{"formula": "Ni3S2", "case": "thin film exposing the (10-11) face, thickness of about 12 Å, with substitution of the outermost Ni by Al", "xc": "AM05", "WF [eV]": 5.0}
{"formula": "MoSSe", "sg": "P6_3mc", "case": "nanosheet, 1 monolayer", "xc": "r²SCAN", "remark": "doubtful", "VBM depth below vacuum [eV]": 6.2}
{"formula": "ScAg2Al", "sg": "Fm-3m", "xc": "GGA-PBEsol", "mean atomic volume [Å^3/atom]": 17, "measured": "volume = 17.68 Å³/atom (diffraction)"}
{"formula": "ZrTaCN", "sg": "R3m", "case": "(11-20) slab, 8.0 Å thick", "xc": "GGA-PBE", "mean NN distance [angstrom]": 2.136, "extent of the slab's atomic coordinates along the surface normal [angstrom]": 6.434, "min. internuclear distance [angstrom]": 2.042}